orthorhombic Sm₂Rh₂Cu (Immm, #71) was studied in r²SCAN+rVV10, where its formation energy equals -0.62 eV per atom.
Within r²SCANh, trigonal Hf₇Ti(CN₂)₄N₈ (P3m1, #156) is found to have a formation energy of -1.27 eV per atom.
Within r²SCAN+rVV10, CaPb3Se4 (Cmmm) is found to have a formation energy of -1.07 eV per atom.
Within r²SCAN+rVV10, orthorhombic MgV₂O₅ (Cmcm, #63) is found to have a formation energy of -2.77 eV per atom.
cubic BaPdSi (P2₁3, #198) was studied in r2SCAN meta-GGA, where its formation energy equals -0.80 eV per atom.
Within r2SCAN meta-GGA, monoclinic Ti₂Si₂O₇ (C2/m, #12) is found to have a formation energy of -3.05 eV per atom.
hexagonal La₃NbSb₅ (P6₃/mcm, #193) was studied in r²SCAN+rVV10, where its formation energy equals -1.08 eV per atom.
PdPt31S32 (Immm) was studied in r2SCAN meta-GGA, where its formation energy equals -0.54 eV per atom.
BaSr15Cu8O24 (C2) was studied in r²SCAN+U, where its formation energy equals -2.36 eV per atom.
monoclinic Cu₂B₂Te₃Se (C2, #5) was studied in r2SCAN meta-GGA, where its formation energy equals 0.04 eV per atom.
Ba7ZnAs16S32 (P1) was studied in HSEsol, where its formation energy equals -0.73 eV per atom.
hexagonal RbCoNiAl₉ (P-6m2, #187) was studied in r2SCAN meta-GGA, where its formation energy equals -0.30 eV per atom.
Within r²SCAN+rVV10, rhombohedral ErInTe₂ (R-3m, #166) is found to have a formation energy of -1.11 eV per atom.
orthorhombic TiSn₅O₁₂ (Cmmm, #65) was studied in r2SCAN meta-GGA, where its formation energy equals -2.10 eV per atom.
Within r²SCAN+U, AgMn6As7O24 (P21/m) is found to have a formation energy of -1.66 eV per atom.
Within r2SCAN meta-GGA, CaGa4 (I4/mmm) is found to have a formation energy of -0.42 eV per atom.
orthorhombic Cu₂SnTe₃ (Imm2, #44) was studied in r2SCAN meta-GGA, where its formation energy equals -0.16 eV per atom. As measured, Cu2SnTe3 (phase not stated) has a formation enthalpy of -118.7 kJ/mol (298 K, EMF).
Within HSE06+D3, orthorhombic Pb₂₄O₂₃S (Amm2, #38) is found to have a formation energy of -1.01 eV per atom.
Within r²SCAN+rVV10, monoclinic Na₃TlBr₆ (P2₁/c, #14) is found to have a formation energy of -1.29 eV per atom.
La2Ga2Si (Cmcm) was studied in r²SCAN+rVV10, where its formation energy equals -0.82 eV per atom.
Within r²SCAN+U, LuCrO4 (I41/amd) is found to have a formation energy of -2.75 eV per atom.
tetragonal Mo₃P (trimolybdenum phosphide) (I-42m, #121) was studied in r2SCAN meta-GGA, where its formation energy equals -0.36 eV per atom.
Within r2SCAN meta-GGA, tetragonal KPt₃Si (P4mm, #99) is found to have a formation energy of -0.45 eV per atom.
Within r2SCAN meta-GGA, zinc-blende CoO (F-43m) is found to have a formation energy of -1.12 eV per atom. In experiments on CoO (Fm-3m), the formation enthalpy is -237.9 kJ/mol.